DFT results

| compound | space group | system | theory | remark | result | measured |
|---|---|---|---|---|---|---|
| palladium cobalt silicide (PdCo2Si6) | P-3m1 | (10-10)-oriented surface, 6.5 Å film | GGA-PBEsol | - | surface energy σ 1.86 J m-2 | - |
| TiTaSi2 | P-6m2 | (11-20) surface, 4.4 Å film | GGA-PBEsol | - | surface energy σ 2.09 J m-2 | - |
| ZnSiN2 | P21/c | - | PET-MAD-S 1.6 (machine-learned potential) | - | V/N 10.8 Å^3/atom | - |
| Sr-Pt-Cd compound Sr2Pt2Cd | Immm | (100)-oriented surface, 4.5 Å film | r²SCAN | - | electron work function 2.98 eV | - |
| (0001) beta-silicon nitride surface | - | 4.4 Å film | HSE06@PBE | - | calculated direct gap E_g,dir 2.843 eV | bulk Si3N4 (cubic spinel, Fd-3m): band gap 4.8 eV (powder, soft X-ray absorption and emission spectroscopy) |
| (100) ordered ZrSi0.5Ge0.5 surface | Pmn2_1 | 9.6 Å film | LDA | - | DOS within ~0.2 eV of E_F 0.398 states/eV per atom | - |
| VS2 (vanadium disulfide) | - | ultrathin sheet | r²SCAN | doubtful | ionization potential (IP) 6.23 eV | - |
| Hg3Zn3TeS2Se3 | P31m | - | GGA-PBE | - | transverse elastic wave velocity in the polycrystal 1.692 km/s; elastic Debye temperature θ_D 189.2 K | - |